Calculated properties

We ran PET-MAD-S 1.6+D3(BJ) (machine-learned potential) on Sc1 Se3 Si1 (No. 148) (biaxially strained by +3% in the (0001) plane) and found that its strain-induced change in total energy is 16.12 meV per atom and its mean biaxial stress (tension positive) is 3.459 GPa.
We ran DFT (PBEsol) on Ag3 Cu1 S2 (No. 88) (biaxially strained by -0.8% in the (001) plane) and found that its calculated band-gap energy is 0.9 eV. Experimentally, Ag3 Cu1 S2 (I41/amd) has an optical gap of 1.05 eV (at room temperature, by diffuse reflectance, on a powder).